Computed values

Calculations on Ag2AlGaSSe3 (P1) with DFT-PBEsol yield a mean electron mass of 0.11 electron masses. Calculations on Zr3Pd4BiAs3 (I222) with DFT-PBEsol (remark: doubtful) yield a hole mass (harmonic mean over directions) of 0.564 m_e. With HISS+SOC, we obtain for orthorhombic MgTe₂ (Pnnm) a lowest optical phonon at the zone centre (negative if imaginary) of 42.69 cm⁻¹. Calculations on ZrTa5C6 (P-3m1) with DFT-HSE06 yield a density of states within about 0.4 eV of the Fermi level of 0.245 states/eV per atom. With DFT-PBEsol, we obtain for β-GaN (biaxially strained by -1.2% in the (110) plane) (remark: without LO-TO splitting) a top optical phonon of 553 cm⁻¹. In experiments on unstrained GaN (F-43m), the highest zone-centre phonon is 552 cm⁻¹. With HISS, we obtain for rhombohedral BaTaN₂ (R-3m) a lowest optical phonon at the zone centre (negative if imaginary) of 71.08 cm⁻¹. With r²SCAN+SOC, we obtain for orthorhombic Pd₃Pt₅Ag (Imm2) a density of states within about 0.4 eV of the Fermi level of 1.271 states/eV per atom. With DFT-r2SCAN, we obtain for monoclinic CrCuTe₄ (P2/m) (biaxially strained by -1.5% in the (100) plane) a lattice constant a of 5.695 Å, a lattice constant b of 3.909 Å, a lattice constant c of 7.131 Å, a density of 6.550 g/cm³, a mean distance to the nearest neighbour of 2.640 Å and a shortest distance from Cu to its first shell of neighbours of 2.550 Å.